First-principles data

Q: What does HSE06 give for Sn4PtS3Se7 (Cm)?
A: The calculated smallest direct gap is 1.645 eV.

Task: estimate the HSE06 result for wurtzite-derived Zn₂PN₃.
Answer: calculated widest gap near the Fermi level 4.169 eV and calculated gap between filled and empty levels 4.169 eV
Experimentally, it has an optical gap of 3.7 eV (at an unstated temperature, by diffuse reflectance spectroscopy, on a powder).

Task: estimate the r2SCAN result for the Fe₂Pt₄Ni₃ (110) surface (C2/m) (10.2 Å film).
Answer: surface energy 2.21 J/m²

Task: estimate the r2SCAN result for titanium-site gallium (Ga_Ti) in Ti₃Sn (Pm3̄m) (1 in 24).
Answer: mean distance from the doped site to its 12 nearest neighbours 2.914 Å and change in volume per atom -0.338 %

Task: estimate the PBEsol result for MgSc₂Ir (P4/mmm).
Answer: formation energy -0.54 eV per atom

Q: What does SCAN+rVV10 give for a neutral sulfur monovacancy (V_S) (next to 6 Ti) in ZrTi₃C₂S₂ (P3m1) (32-atom cell)?
A: The density of states within about 0.4 eV of the Fermi level is 0.346 states/eV per atom.

Task: estimate the SOGGA result for NdY₃S₆ (P2₁/m) (remark: doubtful: it includes the strain energy of another functional's geometry).
Answer: formation energy -2.10 eV per atom

Q: What does HISS+SOC give for a slab model of the (112̄0) surface of GaAl₃P₃As (about 10 Å thick (on the ordered crystal's own axes), with N for the outermost As)?
A: The calculated smallest direct gap is 2.979 eV.